| Compound | Space group | Case | Functional | Remark | Result | measured |
|---|---|---|---|---|---|---|
| CdAlS₂F | P4/mmm | - | PET-MAD-S 1.6 (machine-learned potential) | - | volume 16.2 Å³/atom | - |
| hcp Ti | - | - | DFT-PBEsol | - | C13 82.89 GPa; C33 199.6 GPa; C44 41.48 GPa; ħω_p (directional average) 3.955 eV; free-carrier plasma energy in the ab plane 3.919 eV; Drude plasma energy ħω_p along the c axis 4.025 eV | C13 69 GPa (hcp alpha, single crystal, ultrasonic), C33 180.7 GPa (single crystal), C44 46.7 GPa (hcp, single crystal, 298 K), plasma energy 2.52 eV (Drude fit by eye to infrared optical constants) |
| AgCuCl2 | P3m1 | +3.6% biaxial strain in the (0001) plane, other dimensions held | MACE-MPA-0+D3(BJ) (machine-learned potential) | without LO-TO splitting | highest-frequency Γ mode without LO–TO splitting 233 cm-1 | - |
| TiSi₂O₆ | C222 | -2% biaxial strain in the (001) plane | PBE0 | - | calculated band gap Eg 6.59 eV | - |
| ordered Al₀.₂₅Ga₀.₇₅N | P3m1 | - | DFT-PBEsol | - | C33 380.4 GPa; C44 94.15 GPa; ν (Hill average) 0.260; estimated Vickers hardness (empirical correlation) 16.54 GPa; longitudinal wave velocity of the polycrystalline aggregate 7.883 km/s; vt (polycrystal) 4.487 km/s | - |
| YVCo3Si | P6/mmm | - | DFT-PBE | - | enthalpy of formation -0.44 eV per atom | - |
| Fe2InO4 | R-3m | no spin | DFT-PBE | doubtful: it includes the strain energy of another functional's geometry | ΔE relative to the FM-initialized calculation 1026 meV per Fe atom | - |
| Ag₃PTe₄ | I4̄2m | - | DFT-PBEsol | - | enthalpy of formation 0.07 eV per atom | - |